Calculated properties

PET-MAD-S 1.6 (machine-learned potential) predicts that IrCuAl4 (P4/mcc, no. 124) has a cell volume per atom of 15.5 Å3/atom.
r2SCAN predicts that La6MoO12 (R-3, no. 148) has a lowest q = 0 optical phonon frequency ν_opt (minus sign if imaginary) of 83.94 cm⁻¹, a mean electronic dielectric constant ε∞ of 4.581, a direction-averaged n(0) of 2.140 and an optical anisotropy Δn (ne − no) of -0.070.
r2SCAN gives Cd2Mg2SSe3 (Amm2, no. 38) a computed Eg of 2.08 eV.
GAM gives InAlB2P4 (Pmm2, no. 25) a formation energy from the elements of 0.19 eV/atom.
r2SCAN gives InAlN2 (R-3m) (+1.2% biaxial strain in the (0001) plane) (remark: doubtful) an isotropic average of the lattice thermal conductivity tensor at 300 K of 10.52 W/(m·K), a lattice thermal conductivity perpendicular to the c axis at 300 K of 9.761 W/(m·K), a κL,c(300 K) of 12.04 W/(m·K) and an isotropic average of the lattice thermal conductivity tensor at 300 K in the absence of isotopic disorder of 10.53 W/(m·K).
LDA gives Co3Ni5 (P2/m, no. 10) (remark: doubtful: it includes the strain energy of another functional's geometry) a formation energy from the elements of 0.02 eV/atom.
HSE06+D3(BJ) predicts that ZnBiI (Cmcm, no. 63) (+1.6% uniaxial strain along [001], other dimensions held) has a computed Eg^dir of 0.416 eV.
r2SCAN predicts that KBa2TaO5 (Immm, no. 71) (remark: doubtful) has an electron effective mass of 1.55 m0.
r²SCAN+D3(BJ)-ATM gives Rb2TiF4Cl2 (C2/m, no. 12) a cell volume per atom of 20.7 Å3/atom.
LDA+SOC predicts that Ca2PdSi (Amm2, no. 38) has a density of states N(E) averaged over approximately EF ± 0.2 eV of 0.612 states/eV per atom and an average Fermi velocity of 3.942 10⁵ m/s.
HSEsol gives TiRu2CN2 (Cm, no. 8) (on the lattice of TiMo2CN2) a density of states N(E) averaged over approximately EF ± 0.2 eV of 0.336 states/eV per atom.
HSE06 predicts that InB4N5 (I-4m2, no. 119) (remark: doubtful) has an electron effective mass of 4.89 m0.
r2SCAN gives K3RbS2 (P-4m2, no. 115) (at 0.5 GPa) a lowest q = 0 optical phonon frequency ν_opt (minus sign if imaginary) of 71.30 cm⁻¹.
r²SCAN+SOC predicts that Na2RbPS4 (I-42m) has a cell volume per atom of 25.9 Å3/atom.
PET-OMAD-S (machine-learned potential) gives BaCaZn (I4mm, no. 107) an elastic stiffness constant C44 of 12.81 GPa, a ν_VRH of 0.217, a polycrystalline longitudinal elastic wave velocity vl of 3.060 km s⁻¹, a transverse wave speed cT in a polycrystalline solid of 1.839 km s⁻¹ and an elastic Debye temperature θD of 186.4 K.
PBEsol+DMFT gives La2Mn2O3Te2 (I4/mmm) (-0.8% biaxial strain in the (100) plane) a computed Eg of 2.56 eV.
PBEsol gives CaAl2Ge2O8 (P-3, no. 147) a G_VRH of 38.84 GPa, a VRH Young's modulus of 102.7 GPa, an elastic stiffness constant C11 of 171.0 GPa, an elastic stiffness constant C12 of 82.42 GPa and an elastic stiffness constant C13 of 54.99 GPa.
HISS gives Zr2ZnAl3 (R-3m, no. 166) a lowest q = 0 optical phonon frequency ν_opt (minus sign if imaginary) of 133.6 cm⁻¹.
r2SCAN gives Sc3Ir2Cu (Cmmm, no. 65) a lattice parameter a of 4.595 Å, a b-axis length of 13.81 Å, a unit cell dimension c of 3.158 Å, a mass density of 9.661 g/cc and a ⟨dNN⟩ of 2.783 Å.
PET-OMAD-S (machine-learned potential) predicts that marcasite-type RuN2 has a lowest q = 0 optical phonon frequency ν_opt (minus sign if imaginary) of 168.9 cm⁻¹.
HSE06+BSE gives InNbO4 (Cmmm, no. 65) an exciton binding energy (lowest direct state) of 0.523 eV and a refractive index at λ = 589 nm from the Bethe–Salpeter equation of 2.284.
HSE06 predicts that Cd5SSe3Te (R3m, no. 160) (+2.4% uniaxial strain along [11-20], other dimensions held) has a computed Eg of 0.74 eV.
r²SCAN+D3(BJ) gives CaS2O6 (R3, no. 146) a formation energy from the elements of -1.89 eV/atom.
MEAM (force field) predicts that AlN (P42/mnm, no. 136) (-3% uniaxial strain along [110]) (remark: doubtful: it relaxed to a cell whose proportions differ from the given one's by over 8%) has a cell volume per atom of 10.7 Å3/atom. Experiment gives unstrained AlN (P63mc) a volume of 10.43 Å³/atom (diffraction).
r²SCAN+D3(BJ) gives SnClBr3 (Cc) (on the lattice of PtClBr3) a lowest q = 0 optical phonon frequency ν_opt (minus sign if imaginary) of 53.30 cm⁻¹.
SevenNet-0 (machine-learned potential) predicts that Ag3Pd5Ni2 (Pm, no. 6) has a transverse wave speed cT in a polycrystalline solid of 1.842 km s⁻¹ and an elastic Debye temperature θD of 249.4 K.
r2SCAN gives Sn3Si5 (R3m, no. 160) a density of states N(E) averaged over approximately EF ± 0.2 eV of 0.151 states/eV per atom.
LDA gives K2CdBr2Cl2 (C2/m, no. 12) a cell volume per atom of 28.1 Å3/atom.
PET-OMat-S (machine-learned potential) gives ScSnTe (P4/nmm) an elastic stiffness constant C44 of 25.72 GPa, a ν_VRH of 0.259, a polycrystalline longitudinal elastic wave velocity vl of 3.925 km s⁻¹, a transverse wave speed cT in a polycrystalline solid of 2.238 km s⁻¹ and an elastic Debye temperature θD of 252.3 K.
PBEsol on HSE06 bands+SOC predicts that Mg3BN3 (P4/mmm, no. 123) (-1.6% biaxial strain in the (001) plane) has a 300 K electron mobility averaged over x, y and z of 188.5 cm2/V·s, an average electron mobility in the strained plane at 300 K of 227.2 cm2/V·s and a 300 K electron mobility, perpendicular to the plane of strain of 111.1 cm2/V·s.
r2SCAN predicts that ScCuGe (P-62m) (remark: doubtful) has a basal-plane ρe-ph at 300 K of 62.09 μΩ-cm, a phonon-limited resistivity along the c axis at 300 K of 22.47 μΩ-cm, an electron-phonon coupling parameter of 0.109 and an electronic mean free path at T = 300 K of 14.72 nm.
PBEsol predicts that CaGeF6 (Fm-3m, no. 225) has an electron effective mass of 0.71 m0.